Calculated properties

1. NaB6C (Amm2), +1% biaxial strain in the (001) plane: DFT (r2SCAN) volume 8.2 Å³/atom
2. La2Pd3PtAgGa3 (Cm): DFT (PBEsol) volume 19.2 Å³/atom
3. tetragonal Zr$_{2}$HfCu$_{3}$ intermetallic (P4/mmm): hybrid DFT (HSE06) volume 17.3 Å³/atom
4. tetragonal URhGa$_{5}$ intermetallic (P4/mmm): PET-OMat-S (machine-learned potential) volume 18.2 Å³/atom
5. rhombohedral CdIn$_{2}$SiO$_{6}$ (R$\bar{3}$): DFT (PBEsol) volume 11.4 Å³/atom
6. BaPbCu2Se2F2 (P4mm): SevenNet-l3i5 (machine-learned potential) volume 19.9 Å³/atom
7. Cs2RuF6 (Fm-3m, No. 225): SevenNet-0 (machine-learned potential) volume 21.4 Å³/atom
8. cubic Na$_{3}$SbO$_{4}$ (P$\bar{4}$3n): DFT (r2SCAN) volume 14.9 Å³/atom; vs measured: Na3SbO4 (P2/c): volume 12.21 Å³/atom (diffraction)
9. Mg2Cd3S4Se (Imm2): DFT (PBEsol) volume 24.5 Å³/atom
10. Lu2NiIrAl4 (Amm2, No. 38): DFT (r2SCAN) volume 17.5 Å³/atom
11. γ''-NbNi3 (I4/mmm): DFT (PBEsol) volume 11.9 Å³/atom; vs measured: volume 12.14 Å³/atom (diffraction)
12. triclinic Cs$_{2}$Sb$_{2}$TeSe$_{3}$ (P1): PET-OMat-S+D3(BJ) (machine-learned potential) volume 40.9 Å³/atom
13. tetragonal Ti$_{3}$Co$_{4}$ intermetallic (I4/mmm): DFT (r2SCAN) volume 13.2 Å³/atom
14. trigonal hafnium tantalum tungsten nitride (Hf$_{3}$Ta$_{2}$WN$_{6}$) (P3m1), +3% uniaxial strain along [11-20]: PET-MAD-S 1.6 (machine-learned potential) volume 11.1 Å³/atom
15. triclinic Zn$_{5}$Te$_{2}$SSe$_{2}$ (P1), P1 order with 67% unlike pairs: Stillinger-Weber (force field) volume 24.5 Å³/atom
16. orthorhombic La$_{2}$YSbAs (Pmc2$_{1}$): DFT (r2SCAN) volume 29.7 Å³/atom
17. FeCo2Ni2 (R3m), +1.5% biaxial strain in the (0001) plane: MEAM (force field) volume 11.4 Å³/atom
18. orthorhombic CaYIr$_{2}$Ga intermetallic (Imm2): HISS volume 20.0 Å³/atom
19. monoclinic K$_{3}$NaAg$_{2}$SbBi (Pm), Pm order with 52% unlike pairs: PET-OMat-S (machine-learned potential) volume 34.3 Å³/atom
20. monoclinic ZrTeSe$_{4}$ (C2/m), -1.5% biaxial strain in the (100) plane: PET-OMat-S+D3(BJ) (machine-learned potential) volume 25.4 Å³/atom
21. Cs2ScI5 (P4/mmm): MS-PBEl volume 56.3 Å³/atom
22. orthorhombic HfPd intermetallic (Pmma): DFT (PBEsol) volume 17.5 Å³/atom
23. orthorhombic Co$_{5}$Ni$_{3}$Pd$_{2}$ intermetallic (Amm2): EAM (force field) volume 11.9 Å³/atom
24. tetragonal rubidium lanthanum rhenium nitride (Rb$_{2}$LaReN$_{4}$) (I$\bar{4}$), at 0.5 GPa: MS-B86bl volume 22.4 Å³/atom
25. orthorhombic Ti$_{3}$Ir$_{2}$NiIn$_{2}$Si (Ama2): SevenNet-0 (machine-learned potential) volume 16.0 Å³/atom
26. hexagonal NbB$_{2}$: PET-OMat-S (machine-learned potential) volume 9.3 Å³/atom
27. orthorhombic CoPb$_{2}$ intermetallic (Fddd): DFT (PBEsol) volume 20.4 Å³/atom
28. VRh (P4/mmm), at 9 GPa: SCAN volume 12.8 Å³/atom; vs measured: VRh (P4/mmm) at ambient pressure: volume 13.58 Å³/atom (diffraction)
29. monoclinic Sn$_{7}$S$_{2}$Se$_{2}$Te$_{3}$ (C2/m): DFT (PBEsol) volume 27.5 Å³/atom
30. monoclinic Br (C2/m), at 6 GPa: r2SCAN+rVV10 volume 25.4 Å³/atom; vs measured: Br (Cmce) at ambient pressure: volume 32.25 Å³/atom (80 K, diffraction)
31. tetragonal Rb$_{2}$I$_{3}$BrF$_{2}$ (I4mm): DFT (r2SCAN) volume 34.5 Å³/atom
32. monoclinic Mg$_{3}$LuTi$_{2}$N$_{3}$O$_{3}$ (C2/m): DFT (r2SCAN) volume 10.3 Å³/atom